Simulation summary

We ran DFT (LDA) on Ge3S2Te [P-3m1] (remark: without LO-TO splitting) and found that its ω_max(Γ) is 248 1/cm.

When Na3Cl2Br [P-6m2] (+1.5% biaxial strain in the (0001) plane) is calculated with DFT-PBEsol (remark: without LO-TO splitting), the ω_max(Γ) is 235 1/cm.

We ran DFT (LDA) on ZrSiTe [P4/nmm] (remark: without LO-TO splitting) and found that its ω_max(Γ) is 340 1/cm.

When wurtzite SiGe [P63mc] (+2% uniaxial strain along [1-100], other dimensions held) is calculated with GFN1-xTB (tight binding) (remark: without LO-TO splitting), the ω_max(Γ) is 322 1/cm. When Si0.5Ge0.5 (diamond-type random alloy, Fd-3m) is measured, the highest zone-centre phonon is 490 cm⁻¹ (film, 300 K, Raman scattering).

When ThRu2Ge2 [#139] is calculated with PET-OMat-S (machine-learned potential) (remark: without LO-TO splitting), the ω_max(Γ) is 279 1/cm.

We ran DFT-PBEsol on α-GeTe [#160] (-1% biaxial strain in the (0001) plane) (remark: without LO-TO splitting) and found that its ω_max(Γ) is 123 1/cm. In experiments on unstrained GeTe (rhombohedral, R3m), the highest zone-centre phonon is 122 cm⁻¹ (A1 mode, Raman).

We ran SevenNet-l3i5 (machine-learned potential) on CaSrSn2Se6 [#123] (remark: without LO-TO splitting) and found that its ω_max(Γ) is 247 1/cm.

When a freestanding sheet of Sn2SSe (+2.4% uniaxial strain along a shortest lattice vector) is calculated with PET-OMAD-S (machine-learned potential) (remark: without LO-TO splitting), the ω_max(Γ) is 267 1/cm.

When alpha-alane (AlH3) (-2.4% biaxial strain in the (0001) plane, other dimensions held) is calculated with DFT-PBE (remark: without LO-TO splitting), the ω_max(Γ) is 1981 1/cm.

We ran DFT-PBEsol on In2PSb [P-4m2] (+3.6% shear strain between [100] and [001]) (remark: without LO-TO splitting) and found that its ω_max(Γ) is 280 1/cm.

When Al2CO [#187] is calculated with SevenNet-0 (machine-learned potential) (remark: without LO-TO splitting), the ω_max(Γ) is 756 1/cm.

We ran PET-OMat-S (machine-learned potential) on TaWRh6 [P4/mmm] (remark: without LO-TO splitting) and found that its ω_max(Γ) is 218 1/cm.